Simulation summary

crystal & symmetry & system & method & volume [Å³ per atom] & measured \\
\hline
Ga5In3N8 & P3m1 & - & GFN1-xTB (tight binding) & 14.4 & - \\
NW & P63mc & +2.4% (10-10) biaxial strain & GGA-PBEsol & 11.8 & unstrained NW (P-6m2): volume = 10.23 Å³/atom (diffraction) \\